Crystal & Symmetry & System & Theory & Remark & Result & measured \\
\hline
nickel monoaluminide & Pm3̄m, #221 & (301) face, unreconstructed vicinal with (100) terraces ending in Al, minimum-energy edge termination in PBEsol with chemical potentials halfway between their limits, least coordinated site 8-coordinate Al, 0.5 Al missing per repeat compared with bulk and terraces & LDA on rescaled PBEsol geometries & not checked against measurements & work function φ 4.40 eV & NiAl (Pm-3m): work function 4.8 eV (single crystal, (110) face) \\
the gas-phase dissociative electron attachment e⁻ + Zr(iPr)(OMe)3 → Zr(iPr)(OMe)2⁻ + OCH3 & - & - & ωB97M-V//ωB97X-D3(BJ) & not checked against measurements & thermochemical onset at 0 K 4.77 eV & - \\
an isolated pair of neutral W and Pb atoms & - & lowest electronic state found, classical scattering by the repulsive part of the potential, by centre-of-mass energy & scalar-relativistic CCSD(T) & not checked against measurements; less sure, as one determinant describes the pair poorly & diffusion cross section at 100 eV 6.01 Å²; diffusion cross section at 300 eV 3.92 Å² & - \\
molecularly adsorbed cyclohexa-1,3-diene on ruthenium (101̄1) & - & chd: 1,3-cyclohexadiene & detailed balance with unit sticking on rev-vdW-DF2 & this method missed its lab check on binding energies; some starts fell apart, so it may be short-lived & log₁₀ of the desorption rate coefficient in s⁻¹ at 200 °C -10.9; log₁₀ of the desorption rate coefficient in s⁻¹ at 300 °C -5.8; log₁₀ of the desorption rate coefficient in s⁻¹ at 400 °C -2.2 & - \\